At the DFT (r2SCAN) level, α-MnSO4 ((001) biaxial strain, ε = -1.2%) shows a longest distance from O to its first shell of neighbours of 1.498 Å and a strain normal to the (001) plane of 1.266 %. As measured, unstrained SiC (3C, F-43m) has a smallest direct gap of 6.0 eV (298 K). According to hybrid DFT (HSE06), SiC (P3m1) (-1% strain applied along the [1-100] axis) has a theoretical smallest direct gap of 3.876 eV, a median energy of the optical transitions of 8.933 eV, an energy relative to the unstrained cell of 1.643 meV/atom and a uniaxial stress, positive in tension of -5.055 GPa. According to optPBE-vdW, CaAg2S4 (I41/a) has an energy of formation of -0.63 eV/atom. According to hybrid DFT (HSE06), Mg3Zn3Se5Te (P3m1) has a theoretical smallest direct gap of 1.864 eV and a median energy of the optical transitions of 6.486 eV. At the PET-MAD-S 1.6 (machine-learned potential) level, Mg2HfZrRh2Ga2 (P-4m2) (P-4m2-type order, 67% pairs of dissimilar atoms) shows an energy relative to the P-4m2 order with 100% unlike pairs of 41.83 meV/atom. At the hybrid DFT (HSE06) level, InGaAl8As4P6 (Pm) (+1.5% biaxial strain in the (001) plane) shows a theoretical smallest direct gap of 2.147 eV, an energy relative to the unstrained cell of 5.254 meV/atom and a mean in-plane stress, positive in tension of 2.695 GPa. At the AM05 level, Co3PtCu2 (Amm2) shows a net moment of 0.90 μB/atom. At the HSEsol level, Zn3Hg3S5Se (P1) shows a theoretical band gap of 1.43 eV. At the DFT (PBEsol) level, Ti2NbTe4 (C2/m) ((001) biaxial strain, ε = +1.5%) shows a net moment of 0.11 μB/atom. Measurements on YNbO4 (C2/c) find a band gap of 4.4 eV (transmittance). According to hybrid DFT (HSE06), fergusonite YNbO4 (C2/c) has a theoretical smallest direct gap of 5.450 eV. According to DFT (PBEsol), GaFe (Pm-3m) has an energy of formation of -0.14 eV/atom. According to DFT (r2SCAN), Ti3MoSi4 (Pm) has a density of states within about 0.2 eV of the Fermi level of 0.535 states/eV per atom. At the DFT (r2SCAN) level, KTmS2 (R-3m) shows an energy of formation of -2.07 eV/atom. According to EAM (force field), CoPt3 (Pmmn) has a shear modulus (Hill average) of 62.24 GPa, a Young's modulus (Hill average) of 172.4 GPa, a Poisson's ratio (Hill average) of 0.385, a longitudinal speed of sound in a polycrystal of 4.176 km/s, a transverse speed of sound in a polycrystal of 1.807 km/s and an elastic Debye temperature of 252.0 K. At the MACE-MPA-0 (machine-learned potential) level, InGaSe3 (P63/mmc) shows an energy of formation of -0.41 eV/atom. According to optPBE-vdW, Mn3Se4 (Fd-3m) (remark: not the ground state) has a net moment of 1.85 μB/atom. At the MACE-MPA-0 (machine-learned potential) level, Ag8Cd (I4/mmm) (remark: without LO-TO splitting) shows a top optical phonon of 128 cm-1. According to PET-OMAD-S (machine-learned potential), In5GaAs4Sb2 (P3m1) has a bulk modulus of 49 GPa. According to DFT (r2SCAN), CaMgNi4 (F-43m) has a density of states within about 0.2 eV of the Fermi level of 1.038 states/eV per atom. At the DFT (r2SCAN) level, CrAu2 (Pnma) (remark: not the ground state) shows a bulk modulus of 125 GPa. According to SevenNet-0 (machine-learned potential), BeMg3Te4 (P-4m2) has a bulk modulus of 43 GPa. At the DFT (PBEsol) level, Mn4IrRhSi2 (P-4m2) shows a density of states within about 0.2 eV of the Fermi level of 0.683 states/eV per atom, a spin polarisation near the Fermi level of 97.90 % and a largest spin moment on one atom of 2.875 μB. According to MEAM (force field), Mn3Fe2Co2 (R3m) (remark: without LO-TO splitting) has a top optical phonon of 268 cm-1. According to hybrid DFT (HSE06), NiPdZn10 (Imm2) (+2.25% strain applied along the [010] axis) has a theoretical band gap of 0.00 eV.